Calculated properties

Sc₄Zr₂SiS₅ [C2/m], (101̄) facet by DFT (r2SCAN) => work function φ 3.12 eV
W₅Al₃ [P4/mmm] by DFT (r2SCAN) => net spin moment 0.00 μB per atom
CaAg₅ [F4̄3m] by DFT (PBEsol) => modulus of elasticity in shear 28 GPa, modulus of elasticity 75 GPa
TiPd₃ [I4/mmm] by DFT (PBEsol) => volume 14.5 Å^3/atom [lab value: TiPd3 (Pm-3m): volume = 13.94 Å³/atom (diffraction)]
RaSiO₃ [P2₁2₁2₁] by DFT (r2SCAN) => net spin moment 0.00 μB per atom
AlV4Se8 [F-43m] by DFT (r2SCAN) => site magnetic moment (max.) 1.73 Bohr magnetons, net magnetization 0.30 T, FM stabilisation energy against the most favourable competing order 10.5 meV per magnetic atom
LiNi₇O₈ [Fm3̄m] by DFT (r2SCAN) => volume 8.8 Å^3/atom
CuTaO₃ [C2/m], temperature: 300, mass of: Cu, mass: 300.0 by Boltzmann equation in r2SCAN+U, with Cu's mass set to 300 => κC/(κP + κC) at T = 300 K (phonon BTE, r2SCAN+U, mass substitution on one element) 10.41 %, relative contribution of four-phonon processes to the scattering of heat-carrying modes at 300 K, from the r²SCAN+U Boltzmann transport equation with the atomic mass of one element modified 19.6 %, mean free path Λ50 at which the normalised cumulative κ_lat reaches 0.5 (r²SCAN+U BTE, one element's mass modified, T = 300 K) 30.0 nm, r²SCAN+U phonon BTE thermal conductivity in the a direction at 300 K with a modified mass for one atomic species 2.74 W/mK, r2SCAN+U phonon thermal conductivity in the b direction at 300 K from the Boltzmann transport equation with one element's atomic mass changed 1.85 W/mK, lattice thermal conductivity along the c axis at 300 K (BTE, r2SCAN+U, one element's mass altered) 3.10 W/mK